At the PBE+D3(BJ) level, InGaAs2 (P3m1) shows an energy of formation of -0.2 eV per atom. At the PBE level, TlReS4 (I4_1/amd) (at 2 GPa) shows a change in volume of -10.06 %. At the MACE-MPA-0+D3(BJ) (machine-learned potential) level, CaMg2As2 (P-3m1) shows an elastic constant C44 of 42.56 GPa, a Poisson's ratio (Hill average) of 0.234, a longitudinal speed of sound in a polycrystal of 5.591 km/s, a transverse speed of sound in a polycrystal of 3.292 km/s and an elastic Debye temperature of 383.6 K. According to SCAN, TiVSi2 (Pmmm) has a density of states within about 0.2 eV of the Fermi level of 0.649 states/eV per atom and a mean Fermi velocity of 4.097 10⁵ m/s. At the PET-OMat-S (machine-learned potential) level, CdZn3SO3 (Pm) (-0.75% biaxial strain in the (001) plane) (remark: without LO-TO splitting) shows a top optical phonon of 514 cm⁻¹. At the WC level, YScO3 (R-3c) shows an energy of formation of -3.7 eV per atom. At the PBE+U level, Ba2Sr2Mn3F14 (P-62m) shows a volume of 16 Å³ per atom. In experiments on TaP (I41md), the bulk modulus is 225 GPa (synchrotron XRD in a diamond anvil cell). According to PBEsol, TaP (P-6m2) has a bulk modulus of 216 GPa. At the rev-vdW-DF2 level, InAlSeTe (P3m1) (+1.6% biaxial strain in the (0001) plane) shows a volume of 31 Å³ per atom. According to PBEsol, L12 NiAu3 (remark: doubtful) has a density of states within about 0.2 eV of the Fermi level of 0.648 states/eV per atom and a mean Fermi velocity of 4.915 10⁵ m/s. According to HSE03, Mg4As2Se (P-6m2) has a calculated smallest direct gap of 1.215 eV. According to PBEsol, HfNb5CN5 (P3m1) (at 8 GPa) has a volume of 10 Å³ per atom. At the HSE03 level, a free-standing 2D crystal of WMoS4 (+3% uniaxial strain in its plane, at right angles to a shortest lattice vector, other dimensions held) shows an ionization potential of 6.1 eV. According to PBE+U, Pb2NiWO6 (Fm-3m) has an energy of formation of -1.8 eV per atom. According to r2SCAN, NaBiS2 (I4_1/amd) has a hole mass (harmonic mean over directions) of 0.145 m_e. According to LDA, In2Ga2P3As (Pmm2) (-1% uniaxial strain along [100]) has a hole mass (harmonic mean over directions) of 0.107 m_e, an energy relative to the unstrained cell of 0.784 meV/atom and a uniaxial stress, positive in tension of -1.107 GPa. According to PET-OMat-S (machine-learned potential), rock-salt GeC (Fm-3m) (+3% biaxial strain in the (001) plane, other dimensions held) (remark: without LO-TO splitting) has a top optical phonon of 224 cm⁻¹. At the PBE level, TiSi (Cmmm) (-0.8% biaxial strain in the (010) plane) (remark: without LO-TO splitting) shows a top optical phonon of 361 cm⁻¹. According to HSE06@PBE, Al2AsSb (R3m) (-3% uniaxial strain along [0001]) has a calculated band gap of 1.1 eV. When NaI (Fm-3m) is measured, the volume is 33.90 Å³/atom (diffraction). At the LDA level, NaI (Pm-3m) shows a volume of 30 Å³ per atom. According to r2SCAN, hexagonal close-packed Re (+1.5% biaxial strain in the (0001) plane) has a lowest optical phonon at the zone centre (negative if imaginary) of 40.08 cm⁻¹. At the PBEsol level, Pb4BeS4Se (Cm) shows a density of 6.912 g/cm³, a mean distance to the nearest neighbour of 2.500 Å, a lattice constant a of 14.50 Å, a lattice constant b of 4.008 Å, a lattice constant c of 10.36 Å and a β of the conventional cell of 123.5 °. According to LDA, IrNiGeSi (Pmc21) (+1.2% uniaxial strain along [001]) has a density of states within about 0.2 eV of the Fermi level of 0.347 states/eV per atom and a uniaxial stress, positive in tension of 2.288 GPa. At the PBEsol level, BaSrTi2O6 (P4/mmm) shows a lattice constant a of 3.941 Å, a lattice constant c of 7.878 Å, a density of 5.653 g/cm³ and a mean distance to the nearest neighbour of 2.122 Å.